First-principles data

At the HSE06 hybrid DFT level, Ni₅Pd₃B₄ (space group Cm, no. 8) (remark: doubtful: it includes the strain energy of another functional's geometry) shows an enthalpy of formation of -0.17 eV atom⁻¹.

At the r2SCAN+SOC level, VIr2Al8 (space group Immm) shows a computed E_gap of 0.00 eV.

According to DFT (PBEsol), SrMgZnGe2 (space group I-4m2) has a near-Fermi-level density of states (DOS, window half-width ≈ 0.2 eV) of 0.360 states/eV per atom, a modulus of rigidity (Hill average) of 29.17 GPa, a VRH-averaged elastic modulus E of 74.39 GPa, a C11 of 99.70 GPa, a C12 of 27.00 GPa and a C13 of 38.96 GPa.

At the DFT (PBEsol) level, the (1 0 0) UCuPO surface (space group P4/nmm, no. 129) (d_slab = 7.4 Å) shows a magnetic moment per atom of 0.50 μ_B/atom.

At the DFT (PBEsol) level, N incorporated on the Ge sublattice (site 1 of 2) in Ge₃Si₅ (space group I4̄2m, no. 121) (1 of 12 replaced) shows a substitutional energy of 1.12 eV.

At the HISS level, the (101̄1) Mg₂Sc₂Pt₃ surface (space group R3̄m, no. 166) (d_slab = 11.6 Å) shows a computed E_gap of 0.00 eV.

According to DFT (PBEsol), neutral antisite Mn on the Pd sublattice (next to 2 Fe, 2 Mn, 6 Ni and 2 Pd) in Mn₂FePd₃Ni₆ (space group Amm2, no. 38) (simulation box of 24 atoms) has a near-Fermi-level density of states (DOS, window half-width ≈ 0.4 eV) of 0.933 states/eV per atom, an electron spin polarization in an energy window around E_F of -8.27 %, a net magnetic moment of the simulation cell (spin only) of 32.18 μB and a maximum atom-resolved spin moment of 3.474 μB.

At the HSE06 hybrid DFT level, CsHgBiF6 (space group P312) shows a computed minimum direct band gap of 4.961 eV.

According to HISS, the (1 1 0) Ta₃Nb₄Mn surface (space group P4/mmm, no. 123) (d_slab = 9.1 Å) (remark: doubtful: the cells may be in different spin or electronic states, so their differences needn't come from the stated change) has a workfunction of 4.82 eV.

At the PET-OMat-S (machine-learned potential) level, MoCo₈ (space group I4/mmm, no. 139) (remark: without LO-TO splitting) shows a highest phonon wavenumber at q = 0 (without LO–TO splitting) of 259 1/cm.

According to r2SCAN meta-GGA, a (11-20) film of Li2TlAsI6 (about 11 Å thick (on the ordered crystal's own axes)) has a valence band maximum below the vacuum level of 6.26 eV.

At the r2SCAN+D3(BJ) level, WVS₂Se₂ (space group Pm, no. 6) shows a near-Fermi-level density of states (DOS, window half-width ≈ 0.4 eV) of 0.184 states/eV per atom, an electron spin polarization in an energy window around E_F of -43.82 % and a maximum atom-resolved spin moment of 0.971 μB.

According to DFT (PBEsol), Co₄P₄TeSe₃ (space group Pc, no. 7) has a speed of sound (longitudinal, polycrystalline) of 6.540 km s⁻¹, a speed of sound (shear waves, polycrystal) of 3.966 km s⁻¹ and a Debye temperature derived from elastic moduli of 531.5 K.

At the TASK level, Ti2Pd2GaBi (space group I-42d) shows a CBM effective mass of 1.00 m₀.

At the r2SCAN+SOC level, the (1 0 0) WTaAs₃ surface (space group C2/m, no. 12) (d_slab = 11.0 Å) shows a near-Fermi-level density of states (DOS, window half-width ≈ 0.2 eV) of 0.524 states/eV per atom.

According to HSE06 hybrid DFT, Ca₆NiAs₂ (space group P6̄2m, no. 189) has a computed E_gap of 0.00 eV.

According to AM05, the (0 1 0) Y₄AlCl₅ surface (space group C2/m, no. 12) (d_slab = 7.5 Å) has a valence band maximum below the vacuum level of 2.63 eV.

According to HSE06 hybrid DFT, neutral antisite Pd on the Hf sublattice (14-fold site) in Hf₂Pd (space group Fd3̄m, no. 227) (simulation box of 24 atoms) (remark: doubtful: the k-mesh, or the interpolation on it, may be too coarse) has a near-Fermi-level density of states (DOS, window half-width ≈ 0.4 eV) of 0.591 states/eV per atom.

At the HSE06 hybrid DFT level, the (1 0 0) In₆P₅As surface (space group C2, no. 5) (d_slab = 12.5 Å) shows a valence band maximum below the vacuum level of 5.54 eV.

According to r2SCAN meta-GGA, a neutral N vacancy (next to 2 Al and 2 Ga) in GaAl3N4 (space group P-4m2) (32-atom cell) has a computed maximum bandgap in the neighbourhood of the Fermi energy of 2.143 eV and a computed gap between the highest occupied and lowest unoccupied levels of 0.000 eV. Measurements on Al0.75Ga0.25N (alloy, wurtzite, P63mc) find a band gap of 5.25 eV (film, 300 K, deep-UV photoluminescence).

According to DFT-LDA, the (111) surface of Rh3Ga (space group Pm-3m) (8.8 Å film) has a workfunction of 5.25 eV.

At the r2SCAN meta-GGA level, the (0 0 1) CoPSe surface (space group Pbca, no. 61) (d_slab = 5.5 Å) shows an average nearest-neighbor distance ⟨d_NN⟩ of 2.216 angstrom, a slab thickness between the outermost nuclei of 3.820 angstrom and a minimum interatomic distance of 2.165 angstrom.

At the r2SCAN meta-GGA level, the (1 1 0) SrAg₃Ga₂ surface (space group C2/m, no. 12) (d_slab = 8.2 Å) shows an E_surf of 0.91 J m⁻².

According to WC, the (1 0 0) LuAu₃ surface (space group Pmmn, no. 59) (d_slab = 7.4 Å) (remark: doubtful: it includes the strain energy of another functional's geometry) has an E_surf of 1.41 J m⁻².

At the HSE06 hybrid DFT level, Sr3Ni4Cu4 (space group I-42m) (remark: doubtful: the average over energy may be far from the value at the Fermi level itself, and can even change the other way) shows a near-Fermi-level density of states (DOS, window half-width ≈ 0.4 eV) of 0.257 states/eV per atom.

According to PET-OMat-S (machine-learned potential), SnHgMg₂S₃Te (space group Imm2, no. 44) has a Debye temperature derived from elastic moduli of 161.1 K.

At the SevenNet-0 (machine-learned potential) level, the (001) surface of BaAgSn (space group P213) (7.3 Å film) shows an E_surf of 0.28 J m⁻².

According to WC, a neutral Sn self-interstitial in Sn₂SiGeO₈ (space group C2, no. 5) (24-site supercell, all Δμ = 0 relative to the elemental phases) (remark: doubtful: it includes the strain energy of another functional's geometry) has a formation energy E_f of -0.07 eV.

According to SCAN+rVV10, RbAg2Cl3 (space group Immm) has a CBM effective mass of 0.37 m₀.

At the MACE-MPA-0 (machine-learned potential) level, the (1 0 0) Cs₂PbBrI₃ surface (space group Immm, no. 71) (d_slab = 8.8 Å) shows an E_surf of 0.14 J m⁻².

According to DFT-LDA, a two-dimensional (2D) nanosheet of Sc₂O₂ClBr (space group Pmm2, no. 25) (2-layer-thick film) (remark: doubtful) has an EA of 4.58 eV.

At the DFT (PBEsol) level, Pb incorporated on the Ag sublattice in AgMnSnSe₄ (space group Imma, no. 74) (1 of 4 replaced) shows a near-Fermi-level density of states (DOS, window half-width ≈ 0.4 eV) of 0.397 states/eV per atom, an electron spin polarization in an energy window around E_F of -2.18 %, a net magnetic moment of the simulation cell (spin only) of 10.94 μB and a maximum atom-resolved spin moment of 3.075 μB.